First-principles data

[DFT (PBEsol)] rutile germanium(IV) oxide, substitutional antimony impurity at the germanium site, sublattice concentration 1/8: lattice parameter along the a axis = 4.503 Å, unit-cell edge length c = 2.954 Å, mean distance between the dopant and its 6 nearest neighbours = 2.026 Å, change in average atomic volume = 5.908 %
[DFT (PBEsol)] hafnium diboride (HfB₂) (Cmmm, no. 65): lattice parameter along the a axis = 3.129 Å, cell parameter along the b axis = 5.422 Å, unit-cell edge length c = 3.456 Å, ρ = 11.33 g/cc, mean NN distance = 2.038 Å, Hf–neighbour distance averaged over the 12 closest atoms = 2.500 Å [measured: HfB2 (P6/mmm): density = 11.19 g/cm³]
[DFT (PBEsol)] InScNP (R3m, no. 160): lattice parameter along the a axis = 3.757 Å, unit-cell edge length c = 18.81 Å
[DFT (PBE)] hafnium vanadium silicide (HfVSi₄) (Amm2, no. 38): lattice parameter along the a axis = 3.605 Å, cell parameter along the b axis = 3.566 Å, unit-cell edge length c = 13.81 Å, ρ = 6.394 g/cc, mean NN distance = 2.520 Å, closest atom–atom distance = 2.400 Å
[DFT (PBEsol)] intermetallic K₂Au₃, (100)-cut slab, slab thickness of about 7 Å: lattice parameter along the a axis = 5.443 Å, cell parameter along the b axis = 9.980 Å, mean NN distance = 2.939 Å, out-of-plane distance between the outermost atoms = 5.471 Å
[DFT (r2SCAN)] intermetallic VFeBi (F4̄3m, no. 216): lattice parameter along the a axis = 5.891 Å, ρ = 10.26 g/cc, mean NN distance = 2.551 Å, Bi–neighbour distance averaged over the 4 closest atoms = 2.551 Å
[DFT (r2SCAN)] yttrium orthoniobate (YNbO₄) (P2₁, no. 4): lattice parameter along the a axis = 5.196 Å, cell parameter along the b axis = 5.193 Å, unit-cell edge length c = 5.380 Å
[DFT (PBE)] AlB2-type VB2 (P6/mmm), Mn substituting for V, 1 in 8: lattice parameter along the a axis = 2.995 Å, unit-cell edge length c = 3.039 Å, mean distance between the dopant and its 12 nearest neighbours = 2.298 Å, change in average atomic volume = -0.210 %
[DFT (PBE)] GeSiCSn (P3m1, no. 156), substitutional nitrogen impurity at the carbon site, doped with 25% nitrogen: lattice parameter along the a axis = 3.777 Å, unit-cell edge length c = 6.198 Å, avg. dopant–NN distance = 1.834 Å, change in average atomic volume = 0.885 %
[r2SCAN+D3(BJ)] ordered In₀.₅Ga₀.₅S₀.₂₅Te₀.₇₅ (P3m1, no. 156), substitutional lead impurity at the indium site (next to 1 In and 3 Te), sublattice concentration 1/8: lattice parameter along the a axis = 4.099 Å, unit-cell edge length c = 17.10 Å, mean distance between the dopant and its 4 nearest neighbours = 2.962 Å, change in average atomic volume = 0.778 %
[rVV10] SnWS₂TeSe (P3m1, no. 156): lattice parameter along the a axis = 3.579 Å, unit-cell edge length c = 12.77 Å
[DFT (PBE)] lithium iron phosphide (LiFeP) (P4/nmm, no. 129): lattice parameter along the a axis = 3.689 Å, unit-cell edge length c = 5.868 Å, ρ = 3.899 g/cc, mean NN distance = 2.347 Å, closest atom–atom distance = 2.210 Å [measured: a = 3.696 Å (single crystal)]